Computed values

With r²SCAN+U+rVV10, we obtain for MnRb₂F₄ (I4/mmm, tetragonal) a net spin moment of 0.00 Bohr magnetons per atom.

Calculations on TiMo4 (R-3m) with r2SCAN yield a volume per atom of 15.6 A^3/atom.

With r2SCAN, we obtain for Sn5Te6 (R-3m) an E_f of -0.25 eV atom⁻¹.

With HSE06, we obtain for stannite InZn₂CuSe₄ a theoretical VBM–CBM gap of 1.43 eV.

With r²SCAN+rVV10, we obtain for Ga₂Zn₃Se₆ (P3m1, trigonal) a density of 5.38 g/cm3, a decomposition energy (negative if stable) of 121 meV/atom, a cohesive energy of 3.15 eV atom⁻¹ and a DOS at the Fermi level of 0.09 per eV per atom.

Calculations on Li6MgNi7O16 (P-1) with r2SCAN yield a density of 4.58 g/cm3, a decomposition energy (negative if stable) of 36 meV/atom and a cohesive energy of 4.51 eV atom⁻¹.

Calculations on InMgAgSe₃ (Cm, monoclinic) with HISS yield a band gap calculated with HISS of 1.60 eV and a theoretical excess of the smallest direct bandgap over the fundamental bandgap at the HISS level of 0.03 eV.

With r2SCAN, we obtain for GaGdGe (P3m1, trigonal) an E_f of -0.73 eV atom⁻¹.

With HSE06, we obtain for AlZnBS₄ (I-4, tetragonal) a theoretical VBM–CBM gap of 4.06 eV.

Calculations on PbCaTe₂ (P4/mmm, tetragonal) with r2SCAN yield an electron DOS mass of 0.36 m₀, a valence-band DOS effective mass of 0.29 m₀, a r²SCAN mean hole effective mass mh* of 0.17 m₀, a smallest splitting between the lowest and next conduction bands near the conduction band minimum of 0.08 eV, a m*e along the lightest axis of 0.13 m₀ and a m*e along the heaviest axis of 0.65 m₀.

Calculations on the (211) surface of BiPdTe (P213) with r2SCAN yield a specific surface energy of 0.61 J/m².

With r²SCAN+rVV10, we obtain for Hf₃LiN₄ (I4/mmm, tetragonal) a particle elongation (Gibbs–Wulff construction) of 1.06, a flatness of the crystal's equilibrium form of 1, a ⟨γ⟩_Wulff of 1.69 J/m², an energy of formation of a 5 nm nanocrystal of -1.710 eV atom⁻¹, a sphericity of the Wulff shape of 0.81 and a {001} Wulff area fraction of 29.3 %.

Calculations on V₇RhCa₁₂O₃₂ (P1, triclinic) with r2SCAN yield a bulk modulus B of 86 GPa.

With r2SCAN, we obtain for Sr2TaO3N (Immm) a bulk modulus B of 148 GPa.

Calculations on RbHf2(AsO4)3 (R-3c) with r2SCAN yield an E_f of -2.31 eV atom⁻¹.

With r2SCAN, we obtain for PtLi (P-6m2, hexagonal) a volume per atom of 13.6 A^3/atom. In the lab, it shows a volume of 13.62 Å³/atom (diffraction).